Task: estimate the PET-OMat-S (machine-learned potential) result for AlB2N3 in I-4m2.
Answer: mean phonon thermal conductivity κph at a temperature of 300 K 164.1 W/(m·K), 300 K lattice thermal conductivity (LTC) transverse to the c axis 190.7 W/(m·K) and direction-averaged lattice contribution to the thermal conductivity at 300 K with every element isotopically pure 175.6 W/(m·K)

Q: What does rSCAN give for Hg2STe in P3m1 (on the lattice of Cd2STe)?
A: The computed bandgap energy is 0.00 eV.

Task: estimate the DFT (PBEsol) result for CaMg2As2 (calcium magnesium arsenide) in P-3m1 (+0.75% biaxial strain in the (0001) plane).
Answer: computed bandgap energy 1.08 eV

Q: What does GW (G0W0 from PBE) give for tetragonal PtS (+3% uniaxial strain along [001], other dimensions held) (remark: doubtful: the gap is so narrow that the bands may be crossed or inverted)?
A: The computed bandgap energy is 0.08 eV.
When unstrained PtS (P42/mmc) is measured, the band gap is 0.64 eV (thermal gap).

Task: estimate the DFT (PBEsol) result for ordered Hg0.5Cd0.5S in R3m.
Answer: ρ 6.223 g/cm^3, avg. NN distance rNN 2.534 Å, unit-cell parameter a 4.148 Å, c-axis length 20.26 Å and mean distance between the cadmium site and the 4 closest atoms 2.530 Å

Q: What does r2SCAN meta-GGA give for inverse perovskite K3AuO (-0.5% biaxial strain in the (001) plane)?
A: The V/N is 28.4 A^3/atom.
In the lab, unstrained K3AuO (Pm-3m) shows a volume of 28.78 Å³/atom (diffraction).

Q: What does PET-OMAD-S (machine-learned potential) give for CdPtF6 in R-3?
A: The V/N is 14.0 A^3/atom.
When CdPtF6 (R-3) is measured, the volume is 13.82 Å³/atom (diffraction).

Task: estimate the DFT (PBEsol) result for ordered Sc0.5Ga0.5N in P3m1 (-1% biaxial strain in the (0001) plane).
Answer: K0 165 GPa

Task: estimate the DFT (PBE) result for hcp Cd.
Answer: electronic DOS in a window of about ±0.2 eV centered on the Fermi energy 0.299 states/eV per atom and average vF 11.90 10⁵ m/s

Q: What does PBEsol on HSE06 bands + spin-orbit coupling give for HfSiC2 in P3m1 (-1.6% uniaxial strain along [1-100])?
A: The μp at 300 K (isotropic average) is 61.34 cm2/V·s, the hole mobility parallel to the applied stress at 300 K is 79.85 cm2/V·s and the 300 K mobility of holes averaged over directions perpendicular to the stress is 52.09 cm2/V·s.

Task: estimate the PET-OMAD-S (machine-learned potential) result for TaMo2 intermetallic in I4/mmm.
Answer: V/N 16.0 A^3/atom

Task: estimate the DFT (PBE) result for ordered Mg0.5Zn0.5Te in P-4m2 (-1.5% biaxial strain in the (001) plane).
Answer: E_strain 2.317 meV/atom and average in-plane normal stress (+ tensile, − compressive) -0.746 GPa

Q: What does DFT (PBE) give for Mo2CAl in P-6m2 (on the lattice of Mo2CSi)?
A: The electronic DOS in a window of about ±0.2 eV centered on the Fermi energy is 0.546 states/eV per atom and the average vF is 3.618 10⁵ m/s.

Q: What does PBE0 give for NaCl-type BaS (+1.5% biaxial strain in the (111) plane, other dimensions held)?
A: The computed bandgap energy is 3.93 eV.
In the lab, unstrained BaS (rock salt, Fm-3m) shows a band gap of 3.8 eV (indirect).

Q: What does r2SCAN meta-GGA give for IrO2 in P42/mnm (at 4.5 GPa)?
A: The electronic DOS in a window of about ±0.2 eV centered on the Fermi energy is 0.461 states/eV per atom, the free-carrier plasma energy averaged over all directions is 3.980 eV, the ab-plane unscreened plasma frequency is 4.312 eV, the Drude ħω_p (c-axis component) is 3.213 eV, the directionally averaged resistivity–mean free path product is 11.83 10⁻¹⁶ Ω m² and the in-plane ρ0 × λ (⊥ c) is 10.49 10⁻¹⁶ Ω m².

Q: What does DFT (PBEsol) give for NaCl-type CaSe (-1% biaxial strain in the (001) plane)?
A: The directionally averaged hole effective mass (harmonic mean) is 0.372 m₀, the E_strain is 2.251 meV/atom and the average in-plane normal stress (+ tensile, − compressive) is -1.408 GPa.

Q: What does DFT (PBEsol) give for Mg2HgSeTe2 in I-4m2?
A: The me* is 0.09 m₀.

Task: estimate the r2SCAN meta-GGA result for AlB2-type TiB2 in P6/mmm (+1% biaxial strain in the (0001) plane) (remark: doubtful).
Answer: ab-plane unscreened plasma frequency 3.656 eV

Q: What does SevenNet-0 (machine-learned potential) give for B2 PdCu in Pm-3m (+2.4% biaxial strain in the (001) plane, other dimensions held) (remark: without LO-TO splitting)?
A: The highest phonon wavenumber at q = 0 (without LO–TO splitting) is 172 cm^-1.

Task: estimate the DFT (PBE) result for TiMoN2 (titanium molybdenum nitride) in Imm2 (-0.8% biaxial strain in the (001) plane).
Answer: computed bandgap energy 0.00 eV

Task: estimate the GFN1-xTB (tight binding) result for TiS2 (titanium sulfide) in I4_1/amd (remark: doubtful: it relaxed to a cell whose proportions differ from the given one's by over 8%).
Answer: V/N 19.9 A^3/atom
As measured, TiS2 (C2/m) has a volume of 39.12 Å³/atom (diffraction).

Q: What does PET-OMAD-S (machine-learned potential) give for SrBe2N2 in I4/mcm?
A: The V/N is 11.6 A^3/atom.
As measured, it has a volume of 11.93 Å³/atom (diffraction).

Q: What does LAK give for YPt2Sn intermetallic in Fm-3m (remark: without LO-TO splitting)?
A: The highest phonon wavenumber at q = 0 (without LO–TO splitting) is 169 cm^-1.

Q: What does HSE06 hybrid DFT give for CaCd2P2 (calcium cadmium phosphide) in P-3m1?
A: The computed smallest valence-to-conduction band gap at the same k-point is 1.809 eV.
Experiment gives it a band gap of 1.58 eV (powder, photoluminescence).

Q: What does rigid-ion Morse (force field) give for rutile GeO2 in P4_2/mnm (-3.6% biaxial strain in the (001) plane, other dimensions held)?
A: The lowest ω_opt(Γ) (< 0 if imaginary) is 226.9 cm^-1.

Task: estimate the DFT-LDA result for defect chalcopyrite ZnGa2Se4.
Answer: V/N 22.9 A^3/atom

Q: What does DFT (PBE) give for PbF2 (lead fluoride) in Fm-3m?
A: The ν_VRH is 0.347, the aggregate compressional wave velocity VP is 3.602 km s⁻¹, the S-wave velocity of the polycrystalline material is 1.741 km s⁻¹ and the elastic-constant Debye temperature TD is 222.5 K.
As measured, it has a Poisson's ratio of 0.334 (fluorite, 298 K, Hill average of single-crystal elastic constants, resonance), a longitudinal speed of sound of 3.407 km/s (fluorite, single crystal, 298 K, Hill average of single-crystal constants, resonance), a transverse speed of sound of 1.7 km/s (fluorite, 298 K, Hill average of single-crystal elastic constants, resonance) and a Debye temperature of 219 K (cubic).

Q: What does DFT (PBE) give for Ti3WAl2C2 (titanium tungsten aluminum carbide) in P3m1?
A: The electronic DOS in a window of about ±0.2 eV centered on the Fermi energy is 0.368 states/eV per atom.

Q: What does DFT (PBEsol) give for elpasolite Cs2NaBiCl6?
A: The K0 is 20 GPa.

Q: What does DFT (PBEsol) give for zinc blende GaAs in F-43m?
A: The ν_VRH is 0.244, the Vickers hardness HV from an empirical formula is 6.487 GPa, the aggregate compressional wave velocity VP is 4.901 km s⁻¹, the S-wave velocity of the polycrystalline material is 2.850 km s⁻¹ and the elastic-constant Debye temperature TD is 332.5 K.
As measured, it has a Poisson's ratio of 0.24, a Vickers hardness of 6.8 GPa (load 0.5 N, 295 K), a longitudinal speed of sound of 5.24 km/s, a transverse speed of sound of 3.35 km/s (300 K) and a Debye temperature of 350 K.

Q: What does DFT-LDA give for rock salt ScS in Fm-3m (at 7.5 GPa)?
A: The K0 is 150 GPa.

Q: What does HSE06@PBE give for antifluorite Na2Te (at 3 GPa)?
A: The computed bandgap energy is 3.21 eV.